Simulation summary

Within EAM (force field), Mo6AgPt [Pm-3] is found to have a volume of 16.3 Å³/atom.

CoCu intermetallic [P3m1] was studied in MACE-MPA-0 (machine-learned potential), where its volume equals 11.4 Å³/atom.

Within PET-OMAD-S (machine-learned potential), ZrPtSi [P4222] (+1% uniaxial strain along [100]) is found to have a volume of 19.0 Å³/atom. In experiments on unstrained ZrPtSi (Pnma), the volume is 16.17 Å³/atom (295 K, diffraction).

ScTaSiGe [Pmc2₁] was studied in SevenNet-l3i5 (machine-learned potential), where its volume equals 17.0 Å³/atom.

CdZnSnO₄ (cadmium zinc tin oxide) [Pmma] was studied in GGA-PBEsol, where its volume equals 12.9 Å³/atom.

AgAlTe₂ (silver aluminum telluride) [P-3m1] (under biaxial strain of +1.5% in the (0001) plane) was studied in PW91, where its volume equals 25.8 Å³/atom. As measured, unstrained AgAlTe2 (I-42d) has a volume of 29.31 Å³/atom (diffraction).

Within rSCAN, B2 PdAl [Pm-3m] is found to have a volume of 14.2 Å³/atom.

Within GGA-PBEsol, TaSi₂ (tantalum silicide) [Fm-3m] is found to have a volume of 17.9 Å³/atom. Experiment gives TaSi2 (P6422) a volume of 14.47 Å³/atom (diffraction).

Within PET-OMat-S (machine-learned potential), Si₆C₄SnGe [P1] (under biaxial strain of -0.5% in the (001) plane) is found to have a volume of 13.8 Å³/atom.

MnNiS2 [Fd-3m] was studied in LDA, where its volume equals 13.1 Å³/atom.

HfSnSe₄ (hafnium tin selenide) [Cmmm] was studied in CHGNet 0.3.0 (machine-learned potential), where its volume equals 27.9 Å³/atom.

Within r²SCAN, wurtzite GaAs [P6₃mc] (at 2 gigapascals) is found to have a volume of 22.3 Å³/atom. When GaAs (F-43m) at ambient pressure is measured, the volume is 22.59 Å³/atom (diffraction).

α-cristobalite SiO₂ (uniaxially strained by +1% along [110]) was studied in non-SCC DFTB (tight binding), where its volume equals 13.7 Å³/atom. As measured, unstrained SiO2 (P41212) has a volume of 14.36 Å³/atom (301 K, diffraction).

Within vdW-DF, Sb [Pm-3m] (optimized from Pm-3m input geometry) is found to have a volume of 32.3 Å³/atom. In the lab, it shows a volume of 31.55 Å³/atom (diffraction).

Ga [Cmcm] was studied in r²SCAN, where its volume equals 18.1 Å³/atom. As measured, it has a volume of 18.68 Å³/atom (257 K, diffraction).

Within r²SCAN, trigonal Te [P3₁21] is found to have a volume of 35.9 Å³/atom. In experiments on it, the volume is 34.00 Å³/atom (diffraction).

Within PET-OMat-S (machine-learned potential), ordered Mg₀.₂₅Cd₀.₇₅O [Pm] is found to have a volume of 15.7 Å³/atom.

Within CHGNet 0.3.0 (machine-learned potential), SnSiS₂Se₂ [C2] (under biaxial strain of +1.5% in the (001) plane) is found to have a volume of 28.1 Å³/atom.

Within MACE-MPA-0+D3(BJ) (machine-learned potential), rutile SnO₂ is found to have a volume of 12.3 Å³/atom. As measured, SnO2 (P42/mnm) has a volume of 11.92 Å³/atom (diffraction).

Pb2SrZr3O9 [P4/mmm] was studied in SevenNet-l3i5 (machine-learned potential), where its volume equals 14.9 Å³/atom.

MnPtFe₆ intermetallic [P4/mmm] was studied in MACE-MPA-0 (machine-learned potential), where its volume equals 12.1 Å³/atom.

Pb2ZrTiO6 [Pmm2] (+1% biaxial strain in the (001) plane) was studied in MACE-MPA-0 (machine-learned potential), where its volume equals 14.6 Å³/atom.

Within LDA, Mo3InSe3 [P63/m] (+1.5% uniaxial strain along [11-20]) is found to have a volume of 20.8 Å³/atom.

Within rev-vdW-DF2, Pb₂Si₆C₇Ge [P3m1] (under biaxial strain of -3.6% in the (0001) plane) is found to have a volume of 12.9 Å³/atom.

Within GGA-PBEsol, AuNiAl₄ intermetallic [Cccm] is found to have a volume of 15.3 Å³/atom.

LiI [Fm-3m] was studied in PET-OMat-S (machine-learned potential), where its volume equals 27.2 Å³/atom. In the lab, it shows a volume of 27.00 Å³/atom (diffraction).

Within SevenNet-0 (machine-learned potential), Sc₃InGaN₅ (scandium indium gallium nitride) [I4mm] (uniaxially strained by -0.5% along [001]) is found to have a volume of 11.4 Å³/atom.

Within GGA-PBE, Hf₂TiWN₄ (hafnium titanium tungsten nitride) [P2/m] is found to have a volume of 10.8 Å³/atom.

Within MACE-MPA-0+D3(BJ) (machine-learned potential), K₂NaAlF₆ (potassium sodium aluminum fluoride) [Fm-3m] (under biaxial strain of +1.5% in the (111) plane) is found to have a volume of 13.9 Å³/atom. Experimentally, unstrained K2NaAlF6 (Fm-3m) has a volume of 13.36 Å³/atom (diffraction).

GeBi3InTe7 [P3m1] (at 3 GPa) was studied in r2SCAN+rVV10, where its volume equals 30.4 Å³/atom.

rutile TiO₂ [P4₂/mnm] was studied in rev-vdW-DF2, where its volume equals 10.5 Å³/atom. As measured, it has a volume of 10.39 Å³/atom (300 K, diffraction).

WMoN2 [Imm2] (+1.2% biaxial strain in the (001) plane) was studied in GGA-PBE, where its volume equals 10.4 Å³/atom.